DFT results

ZrTaC2 (space group P4/mmm, #123)
functional: r2SCAN meta-GGA
remark: without LO-TO splitting
top optical phonon: 620 cm⁻¹

CoB (space group Cmcm, #63), +2.4% uniaxial strain parallel to [100]
functional: DFT (PBE)
remark: without LO-TO splitting
top optical phonon: 703 cm⁻¹

TiRuO4 (space group P2_1/c, #14)
functional: MACE-MPA-0 (machine-learned potential)
remark: without LO-TO splitting
top optical phonon: 609 cm⁻¹

Cs2AuInBr6 (space group I4/mmm, #139)
functional: DFT (PBE)
remark: without LO-TO splitting
top optical phonon: 209 cm⁻¹

SD-Li2PNO2, (010) plane strained biaxially by +2%
functional: r2SCAN meta-GGA
remark: without LO-TO splitting
top optical phonon: 1089 cm⁻¹

La3Sc3In2C2 (space group P-4m2, #115)
functional: PET-MAD-S 1.6 (machine-learned potential)
remark: without LO-TO splitting
top optical phonon: 490 cm⁻¹

NbSe2, ultrathin sheet, -2.4% equibiaxial in-plane strain
functional: r2SCAN meta-GGA
remark: without LO-TO splitting
top optical phonon: 309 cm⁻¹

Sr2ZrTiO6 (space group Fm-3m)
functional: DFT (PBEsol)
remark: without LO-TO splitting
top optical phonon: 844 cm⁻¹

rutile SnO2 (space group P42/mnm), +2% biaxial strain in the (110) plane
functional: SevenNet-0 (machine-learned potential)
remark: without LO-TO splitting
top optical phonon: 667 cm⁻¹
experiment: unstrained SnO2 (rutile, P42/mnm): highest zone-centre phonon 776 cm⁻¹ (single crystal, B2g, Raman)

SiO2 (space group P3_121, #152)
functional: DFT-LDA
remark: without LO-TO splitting
top optical phonon: 1145 cm⁻¹
experiment: highest zone-centre phonon 1157 cm⁻¹ (1.5 K, infrared reflectivity fit)

Sr2RuPbO6 (space group P4/mmm, #123)
functional: MACE-MPA-0 (machine-learned potential)
remark: without LO-TO splitting
top optical phonon: 725 cm⁻¹

InGaSSe (space group R3m, #160), (0001) plane strained biaxially by -1.6%
functional: PBE+D3(BJ)
remark: without LO-TO splitting
top optical phonon: 302 cm⁻¹

SrSnO3 (space group Imma, #74)
functional: PET-OMat-S (machine-learned potential)
remark: without LO-TO splitting
top optical phonon: 697 cm⁻¹

LaScAl2O6 (space group I-42m)
functional: MACE-MPA-0 (machine-learned potential)
remark: without LO-TO splitting
top optical phonon: 748 cm⁻¹

CrB-type CaSi (space group Cmcm), at 6 GPa
functional: DFT (PBEsol)
remark: without LO-TO splitting
top optical phonon: 424 cm⁻¹
experiment: CaSi (Cmcm): highest zone-centre phonon 355.9 cm⁻¹ (film, micro-Raman at room temperature)

1T-SnSe2 (space group P-3m1, #164), +1% uniaxial strain parallel to [1-100]
functional: rev-vdW-DF2
remark: without LO-TO splitting
top optical phonon: 227 cm⁻¹

TiVC2 (space group P4/mmm, #123)
functional: DFT (PBEsol)
remark: without LO-TO splitting
top optical phonon: 697 cm⁻¹

CuPt-ordered InGaAs2 (space group R3m, #160), (0001) plane strained biaxially by -1%
functional: MACE-MPA-0 (machine-learned potential)
remark: without LO-TO splitting
top optical phonon: 241 cm⁻¹

YTaO2S2 (space group R-3m, #166)
functional: SevenNet-0 (machine-learned potential)
remark: without LO-TO splitting
top optical phonon: 600 cm⁻¹

Sr2SnTiO6 (space group I4/m, #87), under biaxial strain of -1.5% in the (100) plane, other dimensions fixed
functional: DFT (PBEsol)
remark: without LO-TO splitting
top optical phonon: 823 cm⁻¹

Pt3TeO6 (space group R3, #146)
functional: PET-OMat-S (machine-learned potential)
remark: without LO-TO splitting
top optical phonon: 542 cm⁻¹

K2ClBr (space group R-3m, #166)
functional: DFT (PBEsol)
remark: without LO-TO splitting
top optical phonon: 148 cm⁻¹

cubic perovskite CsCdF3 (space group Pm-3m)
functional: DFT (PBE)
remark: without LO-TO splitting
top optical phonon: 331 cm⁻¹

In2GaPAs2 (space group Cm, #8)
functional: SevenNet-l3i5 (machine-learned potential)
remark: without LO-TO splitting
top optical phonon: 329 cm⁻¹